Simulation summary

With PBEsol+DMFT, we obtain for tetragonal HfZr2Rh (P4/mmm, #123) a theoretical band gap of 0.00 eV.
With DFT-LDA, we obtain for Ga2Sb2Te5Se (Cm) a theoretical band gap of 0.57 eV.
Calculations on NbAs (R3m) (on the lattice of ZrAs) with HSEsol yield a theoretical band gap of 0.00 eV. When unstrained NbAs (I41md) is measured, the band gap is 0 eV (a metal, no gap).
Calculations on tetragonal Ta2Se (P4/nmm, #129) (-2.4% uniaxial strain along [110]) with HSE06+D3(BJ) yield a theoretical band gap of 0.00 eV. In the lab, unstrained Ta2Se (P4/nmm) shows a band gap of 0 eV (a metal, no gap).
Calculations on monoclinic MgCdZn2Se3S (Cm, #8) with CAM-B3LYP yield a theoretical band gap of 5.05 eV.
Calculations on Na2CN2 (C2/m) with HSE yield a theoretical band gap of 4.23 eV.
Calculations on tetragonal BeCdSi2P4 (I-4, #82) with HSE yield a theoretical band gap of 2.08 eV.
With DD-r2SCANH, we obtain for orthorhombic MgCd2ZnSe4 (Pmm2, #25) a theoretical band gap of 2.66 eV.
Calculations on tetragonal InBi (P4/nmm, #129) (+0.75% shear strain between [100] and [001]) with HSEsol yield a theoretical band gap of 0.00 eV.
With HSEsol, we obtain for trigonal MnSeF (P3m1, #156) (+2.25% shear strain between [11-20] and [1-100]) a theoretical band gap of 0.00 eV.
With HSE12, we obtain for tetragonal ZrVCu2Ge4 (P4mm, #99) a theoretical band gap of 0.00 eV.
With r2SCAN-L, we obtain for cubic NbTa2Mo (Fm-3m, #225) a theoretical band gap of 0.00 eV.